Within HSE06@PBE, Sr8H8Br7Cl (C2/m) (middle pair) is found to have a computed widest band gap in the vicinity of the Fermi level of 4.847 eV and a computed energy of the lowest unoccupied state relative to the highest occupied state of 4.847 eV.

Within DFT-HSE06, substitutional antimony on the zinc site (Sb(Zn)) in ZnGa₂Se₄ (#82) (under +3% of biaxial strain in the (001) plane, 1 in 5) is found to have a computed widest band gap in the vicinity of the Fermi level of 1.813 eV, a computed energy of the lowest unoccupied state relative to the highest occupied state of 0.019 eV and a largest on-site spin moment of 0.046 μB. As measured, undoped ZnGa2Se4 (defect chalcopyrite, I-4) has a band gap of 2.2 eV (298 K, approximate).

H2InCrO4 (Pm) was studied in LAK, where its computed widest band gap in the vicinity of the Fermi level equals 2.566 eV and its computed energy of the lowest unoccupied state relative to the highest occupied state equals 2.566 eV.

Substitutional antimony on the tellurium site (Sb(Te)) in wurtzite MgTe (1 in 18) was studied in DFT-PBEsol, where its computed widest band gap in the vicinity of the Fermi level equals 1.963 eV and its computed energy of the lowest unoccupied state relative to the highest occupied state equals 0.000 eV. Experimentally, undoped MgTe (β, wurtzite, P63mc) has a band gap of 3.49 eV (direct).

Within DFT-HSE06, the neutral fluorine interstitial (Fᵢ) in Ba₂HfZrO₆ (#123) (30-atom cell) is found to have a computed widest band gap in the vicinity of the Fermi level of 2.808 eV, a computed energy of the lowest unoccupied state relative to the highest occupied state of 1.666 eV, a net spin magnetic moment per cell of 1 μB and a largest on-site spin moment of 0.709 μB.

Within AM05, substitutional gallium on the zinc site (Ga(Zn)) (site 2 of 3) in MgZn₃O₄ (#6) (1 in 12) is found to have a computed widest band gap in the vicinity of the Fermi level of 1.226 eV and a computed energy of the lowest unoccupied state relative to the highest occupied state of 0.000 eV. Experimentally, MgZn3O4 (alloy, P63mc) has a band gap of 3.83 eV (film, optical absorption).

Within DFT-r2SCAN, a neutral Mg vacancy (site 1 of 4) in Ca2Mg4AsBi3 (P3m1) (30-atom cell) is found to have a computed widest band gap in the vicinity of the Fermi level of 0.835 eV and a computed energy of the lowest unoccupied state relative to the highest occupied state of 0.000 eV.

Cd₉TeSe₈ (#8) (middle pair) was studied in DFT-r2SCAN, where its computed widest band gap in the vicinity of the Fermi level equals 1.065 eV and its computed energy of the lowest unoccupied state relative to the highest occupied state equals 1.065 eV.

A neutral gallium-on-indium antisite defect (Ga(In)) in InGa₃Se₃S (#156) (32-atom cell) was studied in HSE06@PBE, where its computed widest band gap in the vicinity of the Fermi level equals 1.431 eV and its computed energy of the lowest unoccupied state relative to the highest occupied state equals 1.431 eV.

Within vdW-DF-cx, substitutional antimony on the tellurium site (Sb(Te)) (site 2 of 3) in Ga₄Te₃Se (#156) (1 in 12) is found to have a computed widest band gap in the vicinity of the Fermi level of 0.393 eV and a computed energy of the lowest unoccupied state relative to the highest occupied state of 0.000 eV.

Substitutional arsenic on the selenium site (As(Se)) in rock-salt PbSe (1 in 16) was studied in DFT-PBE, where its computed widest band gap in the vicinity of the Fermi level equals 0.251 eV and its computed energy of the lowest unoccupied state relative to the highest occupied state equals 0.000 eV. In the lab, undoped PbSe (halite, Fm-3m) shows a band gap of 0.26 eV (298 K).

Within HSE06@PBE, a neutral native zinc interstitial (Znᵢ) in Ba₂ZnO₃ (#15) (24-atom cell) is found to have a computed widest band gap in the vicinity of the Fermi level of 2.734 eV and a computed energy of the lowest unoccupied state relative to the highest occupied state of 2.734 eV.

Within HSE06@PBE, Si4Ge3Sn (P1) is found to have a computed widest band gap in the vicinity of the Fermi level of 0.812 eV and a computed energy of the lowest unoccupied state relative to the highest occupied state of 0.812 eV.

Substitutional barium on the yttrium site (Ba(Y)) (site 1 of 3) in Y₃ScO₆ (#146) (1 in 9) was studied in DFT-HSE06, where its computed widest band gap in the vicinity of the Fermi level equals 5.139 eV, its computed energy of the lowest unoccupied state relative to the highest occupied state equals 0.354 eV, its net spin magnetic moment per cell equals 1 μB and its largest on-site spin moment equals 0.245 μB.

A freestanding sheet of LuTlPI was studied in DFT-HSE06, where its computed widest band gap in the vicinity of the Fermi level equals 2.916 eV and its computed energy of the lowest unoccupied state relative to the highest occupied state equals 2.916 eV.

A neutral nitrogen monovacancy (V(N)) (site 2 of 5) in Sc₅Al₃N₈ (#187) (48-atom cell) was studied in DFT-HSE06, where its computed widest band gap in the vicinity of the Fermi level equals 1.613 eV and its computed energy of the lowest unoccupied state relative to the highest occupied state equals 0.000 eV.

Au substituting for Mg in MgLu2S4 (I41/amd) (1 in 4) was studied in HSEsol, where its computed widest band gap in the vicinity of the Fermi level equals 1.788 eV, its computed energy of the lowest unoccupied state relative to the highest occupied state equals 0.000 eV and its largest on-site spin moment equals 0.248 μB.

Within PBE0, substitutional bismuth on the titanium site (Bi(Ti)) in HfTiO₄ (#13) (25% Bi) (remark: doubtful) is found to have a computed widest band gap in the vicinity of the Fermi level of 1.675 eV. Experiment gives HfTiO4 (orthorhombic, Pbcn) an optical gap of 3.42 eV (film, annealed, indirect allowed transition, XPS Hf:Ti 0.38:0.62, optical absorption).

A neutral magnesium-on-zinc antisite defect (Mg(Zn)) in Mg₂ZnO₃ (#139) (under +0.75% of biaxial strain in the (001) plane, 30-atom cell) was studied in HSE06@PBE, where its computed widest band gap in the vicinity of the Fermi level equals 4.710 eV and its computed energy of the lowest unoccupied state relative to the highest occupied state equals 4.710 eV.

In₃Ga₄P₇ (#1) was studied in HSE06@PBE, where its computed widest band gap in the vicinity of the Fermi level equals 1.945 eV and its computed energy of the lowest unoccupied state relative to the highest occupied state equals 1.945 eV.

A neutral N vacancy (site 2 of 8) in Ge2SiN4 (Pm) (42-atom cell) was studied in HSE06@PBE, where its computed widest band gap in the vicinity of the Fermi level equals 1.501 eV, its computed energy of the lowest unoccupied state relative to the highest occupied state equals 1.313 eV, its net spin magnetic moment per cell equals 1 μB and its largest on-site spin moment equals 0.170 μB.

Substitutional chlorine on the sulfur site (Cl(S)) (site 1 of 5) in a sheet of TiSn₄S₁₀ (5% Cl) was studied in DFT-HSE06, where its computed widest band gap in the vicinity of the Fermi level equals 1.376 eV and its computed energy of the lowest unoccupied state relative to the highest occupied state equals 0.000 eV.

Within DFT (LDA), a neutral zirconium monovacancy (V(Zr)) in ZrHfO₄ (#119) (30-atom cell) is found to have a computed widest band gap in the vicinity of the Fermi level of 3.729 eV and a computed energy of the lowest unoccupied state relative to the highest occupied state of 0.048 eV.

Within DFT-HSE06, a neutral O vacancy (next to 1 Hf) in Pb2HfTiO6 (P4mm) (30-atom cell) is found to have a computed widest band gap in the vicinity of the Fermi level of 1.657 eV and a computed energy of the lowest unoccupied state relative to the highest occupied state of 1.545 eV.

Within DFT (LDA), GaAl₂N₃ (#8) is found to have a computed widest band gap in the vicinity of the Fermi level of 3.236 eV and a computed energy of the lowest unoccupied state relative to the highest occupied state of 3.236 eV. In experiments on GaAl2N3 (alloy, P63mc), the band gap is 4.87 eV (film, optical transmittance and reflectance).

The neutral copper interstitial (Cuᵢ) in In₅Al₂P₇ (#160) (42-atom cell) was studied in r2SCAN+D3(BJ)-ATM, where its computed widest band gap in the vicinity of the Fermi level equals 1.258 eV and its computed energy of the lowest unoccupied state relative to the highest occupied state equals 0.000 eV.

A neutral phosphorus monovacancy (V(P)) (site 2 of 2) in B₄NP₃ (#25) (32-atom cell) was studied in DFT-PBEsol (remark: doubtful: the moment doesn't fit the electron count, so bands are partly filled on this k-mesh), where its computed widest band gap in the vicinity of the Fermi level equals 1.077 eV and its computed energy of the lowest unoccupied state relative to the highest occupied state equals 0.000 eV.

Within GFN1-xTB (tight binding), a neutral selenium monovacancy (V(Se)) (site 2 of 4) in W₃MoSe₈ (#187) (36-atom cell) is found to have a computed widest band gap in the vicinity of the Fermi level of 0.521 eV and a computed energy of the lowest unoccupied state relative to the highest occupied state of 0.521 eV.

A freestanding sheet of In₄TeSeS₂ was studied in HSE06@PBE, where its computed widest band gap in the vicinity of the Fermi level equals 1.997 eV and its computed energy of the lowest unoccupied state relative to the highest occupied state equals 1.997 eV.

Substitutional bismuth on the selenium site (Bi(Se)) (site 4 of 4) in InGa₃Se₄ (#156) (1 in 16) was studied in DFT-HSE06, where its computed widest band gap in the vicinity of the Fermi level equals 1.041 eV and its computed energy of the lowest unoccupied state relative to the highest occupied state equals 0.000 eV.

Within HSE06@PBE, a neutral oxygen monovacancy (V(O)) (site 3 of 3) in Ge₃SiO₈ (#12) (36-atom cell) is found to have a computed widest band gap in the vicinity of the Fermi level of 3.390 eV and a computed energy of the lowest unoccupied state relative to the highest occupied state of 3.390 eV.

Within DFT-PBEsol, a neutral selenium monovacancy (V(Se)) in MgHgSeTe (#160) (28-atom cell) is found to have a computed widest band gap in the vicinity of the Fermi level of 0.611 eV and a computed energy of the lowest unoccupied state relative to the highest occupied state of 0.611 eV.